Simulation summary

ordered Mg0.25Zn0.75Se in #221
functional: GGA-PBE
shear modulus (Hill average): 34.00 GPa
Young's modulus (Hill average): 87.31 GPa
highest zone-centre vibration of the computed cell: 225.6 cm⁻¹
Poisson's ratio (Hill average): 0.284
longitudinal speed of sound in a polycrystal: 4.472 km/s
transverse speed of sound in a polycrystal: 2.457 km/s

ordered PbZr0.5Hf0.5O3 in #87
functional: SevenNet-0 (machine-learned potential)
highest zone-centre vibration of the computed cell: 767.0 cm⁻¹

dhcp Al, neutral Al vacancy (site 2 of 2), periodic cell with 48 atoms
functional: r2SCAN meta-GGA
density of states within about 0.4 eV of the Fermi level: 0.357 states/eV per atom

NbWMoS6 in #8, sheet, 1-layer slab
functional: DFT-LDA
calculated band gap: 0.00 eV

β-PbO in Pbcm
functional: r2SCAN+D3(BJ)
volume: 19.4 Å³/atom
observed: volume 19.22 Å³/atom (diffraction)

BaFe2PAs in #107
functional: GGA-PBEsol
volume: 18.0 Å³/atom

As2FeAlO6 in #160
functional: GGA-PBE
volume: 12.7 Å³/atom

scrutinyite-type SnO2(0 0 1) surface, thickness t = 10.5 Å
functional: LAK
remark: doubtful: it includes the strain energy of another functional's geometry
surface energy: 1.80 J/m2

RhTe2(1 0 0) surface in #58, thickness t = 8.1 Å
functional: PET-OMat-S (machine-learned potential)
surface energy: 0.76 J/m2

Ti2Sn3S10 in #12, sheet, 1-layer slab
functional: PBE+D3(BJ)
formation energy: -0.78 eV/atom

Cd2AsP3 in C2, neutral Cd interstitial, 24-atom cell
functional: r2SCAN meta-GGA
largest shift of a host atom: 0.215 Å

ordered Zr1.5Hf1.5N4 in #44, neutral Zr monovacancy (6-fold site), periodic cell with 28 atoms
functional: r2SCAN meta-GGA
largest spin moment on one atom: 0.444 μB

ordered Mg0.25Zn0.75O(0 1 0) surface in #38, thickness t = 11.7 Å
functional: AM05
electron affinity: 5.18 eV

CrB-type BaPb(0 0 1) surface in #63, thickness t = 12.0 Å
functional: AM05
work function: 2.41 eV

TiWSi4(1 1 0) surface in #22, thickness t = 4.0 Å
functional: GGA-PBE
remark: doubtful: it includes the strain energy of another functional's geometry
surface energy: 1.92 J/m2

ordered Ge0.375Si0.625 in #156, Sb incorporated on the Si sublattice (site 1 of 5), doped at 1 in 20, biaxially strained by -3% in the (0001) plane
functional: GGA-PBE
lattice constant a: 3.809 Å
lattice constant c: 13.18 Å
mean distance from the doped site to its 4 nearest neighbours: 2.579 Å
change in volume per atom: 0.988 %

PdNi5, (100) film, about 8 Å thick ({110} on the underlying cubic axes), with Pt for the outermost Ni
functional: PBE+rVV10L
net magnetic moment: 0.47 μB/atom

TiSiC2 in #156
functional: r2SCAN meta-GGA
lattice constant a: 3.188 Å
lattice constant c: 15.94 Å

HfZr7C3N5 in #8
functional: r2SCAN meta-GGA
calculated band gap: 0.00 eV

MgTiO3(0 0 1) surface in #12, thickness t = 6.4 Å
functional: GGA-PBEsol
ionization energy: 6.82 eV

Hf3ZrN4 in Pm-3m
functional: GGA-PBEsol
volume: 11.4 Å³/atom

ordered InP0.75As0.25 in #121, Ge incorporated on the P sublattice (site 1 of 2), 1/12 substitution
functional: r2SCAN meta-GGA
lattice constant a: 5.938 Å
lattice constant c: 12.06 Å
mean distance from the doped site to its 4 nearest neighbours: 2.613 Å
change in volume per atom: 0.735 %

Th2S3-type Ti2O3 in Pnma, (100) surface, 3.9 Å film
functional: GGA-PBE
surface energy: 0.93 J/m2

cubic BaSnO3 in Pm-3m, neutral Sn vacancy, 40-atom cell, from the pure elements
functional: PBE+D3(BJ)
remark: doubtful: it includes the strain energy of another functional's geometry
formation energy: 9.86 eV

NbSnS4 in #10
functional: DFT-LDA
density of states within about 0.2 eV of the Fermi level: 0.442 states/eV per atom

TiSi2, (010) film, ~8 Å thick, outermost Si replaced by Ge
functional: DFT-LDA
density of states within about 0.2 eV of the Fermi level: 0.575 states/eV per atom

rock-salt TlBr in Fm-3m, (001) surface, 16.9 Å film
functional: PBE0@PBE
electron affinity: 2.45 eV

Al3Ag in #221
functional: MS2
remark: doubtful: it includes the strain energy of another functional's geometry
energy of mixing from Ag and Al in the Fm-3m structure: 29.39 meV/atom

InAlSb2 in I-42d, Sn substituting for Sb, 1 in 16
functional: GGA-PBEsol
substitution energy: 0.79 eV

Ti2VMoN2 in #44
functional: PET-OMAD-S (machine-learned potential)
remark: without LO-TO splitting
highest zone-center phonon frequency: 692 cm-1

HfZr4TaNbN7 in #8
functional: GGA-PBEsol
density of states within about 0.4 eV of the Fermi level: 0.336 states/eV per atom

YBi2SbS6 in #8, sheet, thickness of 2 layers
functional: optB86b-vdW
remark: doubtful
electron affinity: 4.95 eV